Simulation summary

With DFT-LDA, we obtain for SrHOBr [P3m1] a direction-averaged optical dielectric constant of 3.253, a n$_∞$ (orientational average) of 1.804 and an extraordinary minus ordinary refractive index of -0.056.
With DFT (PBEsol), we obtain for LiNaGa$_2$S$_4$ [I$\bar{4}$, no. 82] a direction-averaged optical dielectric constant of 4.827, a n$_∞$ (orientational average) of 2.197 and an extraordinary minus ordinary refractive index of 0.034.
With DFT (PBEsol), we obtain for Tl$_2$BaSn$_2$Te$_4$ [C2/m, no. 12] (uniaxial [010] strain of +3%, laterally clamped) (remark: doubtful) a direction-averaged optical dielectric constant of 16.93 and a n$_∞$ (orientational average) of 4.115.
With DFT (PBEsol), we obtain for MgAg$_2$SiSe$_4$ [I$\bar{4}$2m, no. 121] (remark: doubtful) a direction-averaged optical dielectric constant of 7.691 and a n$_∞$ (orientational average) of 2.773.
With r2SCAN+D3(BJ)-ATM, we obtain for CAS2 [P$\bar{3}$, no. 147] a direction-averaged optical dielectric constant of 2.533, a n$_∞$ (orientational average) of 1.591 and an extraordinary minus ordinary refractive index of 0.006. When CaAl2Si2O8 (P-1) is measured, the size of the birefringence is 0.01334 (at 589 nm, universal stage). When CaAl2Si2O8 (anorthite, P-1) is measured, the refractive index is 1.583 (at 589 nm).
With DFT-LDA, we obtain for dilithium oxide [P4$_2$/mnm, no. 136] (-1.2% (110) biaxial strain) a direction-averaged optical dielectric constant of 3.030 and a n$_∞$ (orientational average) of 1.741. In the lab, unstrained Li2O (Fm-3m) shows an electronic permittivity of 2.68 (infrared reflectivity) and a refractive index of 1.644 (at 589.3 nm, 293 K).
Calculations on SrYAgSe$_3$ [C2/m, no. 12] with DFT (PBEsol) (remark: doubtful) yield a direction-averaged optical dielectric constant of 8.243 and a n$_∞$ (orientational average) of 2.871.
Calculations on Cd$_2$Mg$_2$SeTe$_3$ [P3m1, no. 156] ([1$\bar{1}$00]–[11$\bar{2}$0] shear strain: +4.5%) with DFT (PBEsol) (remark: doubtful) yield a direction-averaged optical dielectric constant of 6.782 and a n$_∞$ (orientational average) of 2.604.
With DFT-LDA, we obtain for SnHfO$_3$ [R3m, no. 160] (input structure in space group R3m) a direction-averaged optical dielectric constant of 5.867, a n$_∞$ (orientational average) of 2.422 and an extraordinary minus ordinary refractive index of -0.081.
Calculations on Al$_4$SnSiTe$_2$ [I$\bar{4}$, no. 82] with DFT (PBEsol) (remark: doubtful) yield a direction-averaged optical dielectric constant of 12.45 and a n$_∞$ (orientational average) of 3.528.
With r2SCAN+D3(BJ), we obtain for Rb2In2SiGe3O12 [P1] a direction-averaged optical dielectric constant of 3.239 and a n$_∞$ (orientational average) of 1.800.
Calculations on Tl$_3$PS$_3$ [R3m, no. 160] with DFT (PBEsol) (remark: doubtful) yield a direction-averaged optical dielectric constant of 11.35 and a n$_∞$ (orientational average) of 3.369.
Calculations on La$_3$O$_4$Br [P4/mmm, no. 123] with r2SCAN+D4 yield a direction-averaged optical dielectric constant of 4.075, a n$_∞$ (orientational average) of 2.019 and an extraordinary minus ordinary refractive index of -0.156.
Calculations on Rb3ClI2 [Immm] with r2SCAN+D3(BJ)-ATM yield a direction-averaged optical dielectric constant of 2.567 and a n$_∞$ (orientational average) of 1.602.
With DFT-LDA, we obtain for potassium hydrogen fluoride [R$\bar{3}$m, no. 166] a direction-averaged optical dielectric constant of 1.726, a n$_∞$ (orientational average) of 1.314 and an extraordinary minus ordinary refractive index of 0.042. In the lab, KHF2 (I4/mcm) shows a refractive index of 1.354 (single crystal, at 589 nm, in the basal plane).
Calculations on YDS [P2$_1$/m, no. 11] with r2SCAN+D3(BJ)-ATM yield a direction-averaged optical dielectric constant of 3.106 and a n$_∞$ (orientational average) of 1.762. As measured, Y2Si2O7 (phase not stated) has a refractive index of 1.731 (at 589 nm, least principal value).
Calculations on Na$_2$CuGaF$_6$ [C2/m, no. 12] with r2SCAN+D4 yield a direction-averaged optical dielectric constant of 2.109 and a n$_∞$ (orientational average) of 1.452.
With DFT (PBEsol), we obtain for Al2TaNbO8 [Imm2] a direction-averaged optical dielectric constant of 4.974 and a n$_∞$ (orientational average) of 2.230.
With DFT (r2SCAN), we obtain for BaSrO4 [Pmmn] (2 + 2 superlattice) a direction-averaged optical dielectric constant of 3.099 and a n$_∞$ (orientational average) of 1.760.
With DFT (PBEsol), we obtain for K6OTe2 [Fm-3m] a direction-averaged optical dielectric constant of 4.301, a n$_∞$ (orientational average) of 2.074 and an extraordinary minus ordinary refractive index of 0.000.
With DFT (PBEsol), we obtain for Sc$_3$InBN$_5$ [Imm2, no. 44] (remark: doubtful) a direction-averaged optical dielectric constant of 10.53 and a n$_∞$ (orientational average) of 3.245.
With r2SCAN+D3(BJ)-ATM, we obtain for Zn4InGaO7 [P63/mmc] a direction-averaged optical dielectric constant of 4.152 and a n$_∞$ (orientational average) of 2.038.
With DFT (PBEsol), we obtain for AgSc$_2$BiSe$_2$ [I$\bar{4}$m2, no. 119] (remark: doubtful) a direction-averaged optical dielectric constant of 8.823 and a n$_∞$ (orientational average) of 2.970.
With DFT (PBEsol), we obtain for ordered Rb$_{0.75}$K$_{0.25}$I [Cmmm, no. 65] a direction-averaged optical dielectric constant of 2.888 and a n$_∞$ (orientational average) of 1.700.
Calculations on Ba$_2$Sr$_2$Li$_3$AgAs$_4$ [Imm2, no. 44] with DFT (PBEsol) (remark: doubtful) yield a direction-averaged optical dielectric constant of 10.43 and a n$_∞$ (orientational average) of 3.229.
With HLE16, we obtain for Rb$_2$NbSeCl$_5$ [I4mm, no. 107] (external pressure of 4 GPa) a direction-averaged optical dielectric constant of 3.548 and a n$_∞$ (orientational average) of 1.884.
Calculations on Cd$_2$Mg$_2$HgZnS$_6$ [Cm, no. 8] with DFT (PBEsol) yield a direction-averaged optical dielectric constant of 5.820 and a n$_∞$ (orientational average) of 2.413.
Calculations on Li5PO [P4/mmm] with DFT (PBEsol) (remark: doubtful) yield a direction-averaged optical dielectric constant of 5.409 and a n$_∞$ (orientational average) of 2.326.
With r2SCAN+D3(BJ), we obtain for lanthanum orthotantalate [Cmc2$_1$, no. 36] (under uniaxial strain of +2% in the [010] direction) a direction-averaged optical dielectric constant of 4.672 and a n$_∞$ (orientational average) of 2.161. Experiment gives unstrained LaTaO4 (monoclinic P21/c) an electronic permittivity of 4.63 (ceramic, 300 K, infrared reflectivity fit).
Calculations on ordered AlP$_{0.5}$Sb$_{0.5}$ [Pmc2$_1$, no. 26] (under uniaxial strain of -1.2% in the [001] direction) with r2SCAN+D3(BJ)-ATM (remark: doubtful) yield a direction-averaged optical dielectric constant of 8.978 and a n$_∞$ (orientational average) of 2.996.
With r2SCAN+D3(BJ)-ATM, we obtain for MgBeH$_2$F$_2$ [C2, no. 5] a direction-averaged optical dielectric constant of 1.889 and a n$_∞$ (orientational average) of 1.375.
Calculations on Ba3SrNb2O9 [P-3m1] with DFT (r2SCAN) yield a direction-averaged optical dielectric constant of 4.227, a n$_∞$ (orientational average) of 2.056 and an extraordinary minus ordinary refractive index of -0.082.